DFT results

At the r2SCAN+U level, LiMnP₃O₉ (P6̄c2, #188) shows a volume of 12.2 Å³ per atom.
At the r2SCAN+rVV10 level, the gallium arsenide Ga₃₇As₃₄ (P3m1, #156) shows a volume of 22.7 Å³ per atom.
At the r2SCAN+rVV10 level, MgIn₃₀TcSe₄₀S₈ (P1, #1) shows a volume of 24.9 Å³ per atom.
At the r²SCAN level, the calcium palladium aluminum boride Ca₄Pd₁₆Al₄B (P4/mmm, #123) (spin polarization neglected) shows a volume of 15.7 Å³ per atom.
At the r²SCAN level, the titanium cadmium gallium boride Ti₇Cd₂Ga₂B₈ (Pmn2₁, #31) shows a volume of 12.2 Å³ per atom.
According to r2SCAN+rVV10, B3 LiCl has a volume of 20.1 Å³ per atom. Experiment gives LiCl (Fm-3m) a volume of 17.00 Å³/atom (diffraction).
At the r²SCAN level, intermetallic RhIr₂ (P6₃/mmc, #194) shows a volume of 14.1 Å³ per atom.
At the r2SCAN0 level, the calcium magnesium fluoride CaMg₂F₆ (C2/m, #12) shows a volume of 12.9 Å³ per atom.
According to r2SCAN+rVV10, AlBO₃ (C2/c, #15) has a volume of 7.5 Å³ per atom. In experiments on AlBO3 (R-3c), the volume is 7.91 Å³/atom (diffraction).
According to r2SCANh, TiGe₇Si₈S₃₂ (P4̄, #81) has a volume of 23.3 Å³ per atom.
According to r²SCAN, NdB6 (Pm-3m) has a volume of 10.1 Å³ per atom. Measurements on NdB6 (Pm-3m) find a volume of 10.05 Å³/atom (diffraction).
At the r²SCAN level, the chromium nickel boride CrNiB₃ (Cmcm, #63) shows a volume of 7.8 Å³ per atom.
At the HSEsol level, La₂PN (R3̄m, #166) shows a volume of 22.2 Å³ per atom.
At the r2SCAN+rVV10 level, Cd₁₄GeSe₁₆ (I4̄2m, #121) shows a volume of 28.1 Å³ per atom.
At the rev-vdW-DF2 level, the zirconium tin selenide Zr₅Sn₆Se₁₆ (Cm, #8) shows a volume of 26.8 Å³ per atom.
At the r2SCAN+rVV10 level, scheelite-type NaReO₄ shows a volume of 13.3 Å³ per atom.